Simulation summary

vdW-DF-cx run on HgCr2Se4 (Fd-3m) finished: v_L = 3.92 km/s, transverse sound velocity = 1.83 km/s, Debye temperature (Θ_D) = 216 K; vs expt.: Debye temperature = 540 K (spinel, high temperature range)
r2SCAN+D3 run on rutile CrO2 (P42/mnm) finished: v_L = 9.24 km/s, transverse sound velocity = 5.00 km/s, Debye temperature (Θ_D) = 772 K
rVV10 run on KAl3S2O14H6 (R-3m, no. 166) finished: v_L = 7.08 km/s, transverse sound velocity = 4.37 km/s, Debye temperature (Θ_D) = 668 K
BEEF-vdW run on 1T-chromium ditelluride finished: v_L = 2.77 km/s, transverse sound velocity = 1.45 km/s, Debye temperature (Θ_D) = 156 K
DFT-PBE run on matlockite-type barium fluorochloride finished: v_L = 3.83 km/s, transverse sound velocity = 2.02 km/s, Debye temperature (Θ_D) = 232 K
vdW-DF-cx run on L21 SnHfNi2 finished: v_L = 4.57 km/s, transverse sound velocity = 2.15 km/s, Debye temperature (Θ_D) = 287 K; vs expt.: Debye temperature = 280 K (calorimetric, low-temperature specific heat)
vdW-DF2 run on tetragonal strontium molybdate finished: v_L = 5.03 km/s, transverse sound velocity = 2.75 km/s, Debye temperature (Θ_D) = 364 K; vs expt.: longitudinal speed of sound = 5.106 km/s (298 K, Hill average from single-crystal elastic constants, ultrasonic pulse), transverse speed of sound = 2.712 km/s (Hill average from single-crystal elastic constants, ultrasonic pulse), Debye temperature = 373 K (calorimetric, relaxation calorimetry)
rev-vdW-DF2 run on NiLuSi3 (Cmmm, no. 65) finished: v_L = 5.99 km/s, transverse sound velocity = 3.56 km/s, Debye temperature (Θ_D) = 467 K
optB86b-vdW run on PtTe (R-3m) finished: v_L = 3.00 km/s, transverse sound velocity = 1.54 km/s, Debye temperature (Θ_D) = 176 K
SCAN run on hexagonal InSc3 finished: v_L = 5.25 km/s, transverse sound velocity = 3.06 km/s, Debye temperature (Θ_D) = 356 K; vs expt.: Debye temperature = 343 K (from elastic constants, sound velocity)
optB88-vdW run on hexagonal close-packed technetium finished: v_L = 6.54 km/s, transverse sound velocity = 3.48 km/s, Debye temperature (Θ_D) = 474 K; vs expt.: longitudinal speed of sound = 6220 m/s, or 6.22 km/s (hcp, polycrystal, 298 K), transverse speed of sound = 3270 m/s, or 3.27 km/s (hcp, polycrystal, 298 K), Debye temperature = 411 K (A3)
OFR2 run on orthorhombic antimony selenide (Pnma, no. 62) finished: v_L = 2.74 km/s, transverse sound velocity = 1.46 km/s, Debye temperature (Θ_D) = 155 K; vs expt.: Debye temperature = 177.1 K (calorimetric, PPMS relaxation calorimetry)